When full-Heusler TiCo2Si is calculated with r2SCAN0, the lattice constant a is 5.728 Å. In experiments on it, a = 5.747 Å (polycrystal, 295 K, X-ray diffraction). When LiGdF4 (space group I41/a) (on the r2SCAN structure) is calculated with r2SCAN with independent particles and r2SCAN's gap, at long wavelengths, the refractive index is 1.56 and the birefringence is 0.0179. When EuLi2GeS4 (space group I-42m) is calculated with rVV10, the magnetic moment is 0.87 μB/atom. We ran HSE06 on Bi2ZnB2O7 (space group Pba2) and found that its static dielectric constant is 20.8. Experiment gives Bi2ZnB2O7 (Pba2) a static permittivity of 18.5 (orthorhombic, single crystal, 298 K, component eps22, constant stress).